Simulation summary

ordered Al₀.₅In₀.₂₅Ga₀.₂₅N in Cm | DFT (PBE) | electron band mass: 0.19 mₑ
Ni₂BiAsP₂ in P2₁ | DFT (PBEsol) | mean As–neighbor distance (4 nearest neighbors): 2.463 angstrom | mean Bi–neighbor distance (4 nearest neighbors): 2.609 angstrom
ordered Ba₀.₅Ca₀.₅SnO₃ in I4̄2m | r²SCAN+D3(BJ)-ATM | mean atomic volume: 13 A^3/atom
HfZr₃CN₃ in P3m1, substitutional phosphorus on the carbon site (P_C), 1 in 4 | rSCAN | mean density of states in a window of roughly ±0.4 eV centred on EF: 0.256 states/eV per atom
4H-SiC in P63mc, (10-10) surface, 8.0 Å film, hydrogen-capped | DFT (PBE) | ionization energy: 5.0 eV
HfNF in P1̄ | DFT (PBE) | mean atomic volume: 14 A^3/atom
HfZrTiN₃ in Imm2, (010) facet, 9.0 Å film | DFT (PBE) | mean NN distance: 2.148 angstrom | z_max − z_min of the slab's atomic positions: 6.862 angstrom | minimum interatomic distance: 2.055 angstrom
Ga6P5As in P3m1, neutral H interstitial, 48-atom cell, from the pure elements | SCAN (remark: doubtful: it includes the strain energy of another functional's geometry) | energy of formation: 2.2 eV
CdZnS2 in P3m1, neutral Cd vacancy, 36-atom cell | DFT (PBE) (remark: doubtful: the moment doesn't fit the electron count, so bands are partly filled on this k-mesh) | total spin magnetic moment of the cell: 1.253 μ_B | maximum site-projected spin moment: 0.139 μ_B
AgBiI₄ in Imma | HSE06@PBE | theoretical band gap Eg: 2.0 eV; vs measured: AgBiI4 (rudorffite, hexagonal setting, R-3m): band gap = 1.72 eV (powder, UV-vis diffuse reflectance)
Hf₂ZrS₄Se₂ in C2/m, neutral antisite sulfur on the selenium sublattice (S_Se), 27-atom cell, from the pure elements | DFT-LDA (remark: doubtful: it includes the strain energy of another functional's geometry) | energy of formation: -0.7 eV
SnSb2Te4 in R-3m, sheet, 1 layer | HSEsol | E_vac − E_CBM: 4.3 eV
ordered Ta₀.₅Nb₀.₅C in P3m1 | LAK | mean density of states in a window of roughly ±0.4 eV centred on EF: 0.717 states/eV per atom
TaWGe₂Si₂ in Amm2 | r2SCAN meta-GGA | mean density of states in a window of roughly ±0.2 eV centred on EF: 0.238 states/eV per atom
Ga₃AsSb₂ in I4̄m2, (100) facet, 4.2 Å film | DFT-LDA | theoretical band gap Eg: 0.8 eV
zinc-blende AlP in F-43m, (110) surface, 5.8 Å film | PBE+D3(BJ) | E_vac − E_CBM: 5.2 eV